trigonal Sn<sub>2</sub>SeTe<sub>3</sub> [P3m1] / LDA (remark: doubtful: it includes the strain energy of another functional's geometry) / formation enthalpy: -0.1 eV per atom
hexagonal Eu<sub>2</sub>Ni<sub>12</sub>As<sub>4</sub>P<sub>3</sub> [P-6] / PBE+U / net magnetization: 0.0 Bohr magnetons per atom
trigonal In<sub>3</sub>B<sub>3</sub>N<sub>4</sub>P<sub>2</sub> [P3m1] / rev-vdW-DF2 / formation enthalpy: 0.5 eV per atom
tetragonal Ni<sub>6</sub>InAs [P4/mmm] / PBE / formation enthalpy: -0.1 eV per atom
orthorhombic Li<sub>2</sub>MnCl<sub>4</sub> [Fmmm], ε<sub>biax</sub> = +1.5% in the (001) plane / PBE (remark: doubtful) / CBM effective mass: 8.12 m_0
orthorhombic HfZrTi<sub>2</sub>O<sub>8</sub> [Amm2] / PBEsol / lattice constant a: 3.477 Å / unit-cell edge length b: 6.949 Å / c-axis lattice parameter: 10.27 Å / ρ: 6.601 g/cm^3 / mean nearest-neighbour distance: 1.980 Å
GaAl3N4 [Pmc21], Pmc21 order with 33% unlike pairs / MACE-MPA-0 (machine-learned potential) / energy relative to the Pmc21 ordering with 42% unlike pairs: -1.479 meV/atom
hexagonal NaCdP [P6<sub>3</sub>mc] / PBE / C<sub>33</sub>: 30.30 GPa / C<sub>44</sub>: 4.63 GPa / Poisson's ratio from the Hill-averaged bulk and shear moduli: 0.305 / longitudinal wave velocity of the polycrystalline aggregate: 3.596 km/s / polycrystalline transverse sound velocity: 1.906 km/s / Debye temperature from elastic wave velocities: 215.1 K
hexagonal Na<sub>6</sub>SbBi [P-6m2] / PBEsol / C<sub>44</sub>: 8.04 GPa
monoclinic Sn<sub>4</sub>S<sub>7</sub>Se [Cm], uniaxial strain ∥ [001]: +2% / r2SCAN / reciprocal of the direction-averaged inverse hole effective mass: 0.742 m_0
rhombohedral BaFe<sub>2</sub>SnO<sub>6</sub> [R3] / SevenNet-0 (machine-learned potential) / K<sub>0</sub>: 118 GPa
NbW2MoS8 [P-6m2] / r2SCAN / electronic DOS in a window of about ±0.4 eV centered on the Fermi energy: 0.183 states/eV per atom
fcc Ag / MACE-MPA-0 (machine-learned potential) / average volume per atom: 18 A^3/atom [experimental value: volume 17.06 Å³/atom (diffraction)]
BaCaZr2O6 [Cmcm] / PBE / CBM effective mass: 0.67 m_0
orthorhombic W<sub>3</sub>MoSe<sub>4</sub>Te<sub>4</sub> [Pmm2], uniaxial strain ∥ [001]: +1% / PBE+D3(BJ) / lattice constant a: 3.389 Å / unit-cell edge length b: 13.37 Å / c-axis lattice parameter: 5.923 Å / ρ: 9.123 g/cm^3 / mean nearest-neighbour distance: 2.599 Å / minimum first-shell distance around Mo: 2.547 Å
tetragonal Co<sub>3</sub>Pt<sub>2</sub>Si<sub>10</sub> [I4/mmm] / PET-OMat-S (machine-learned potential) / average volume per atom: 14 A^3/atom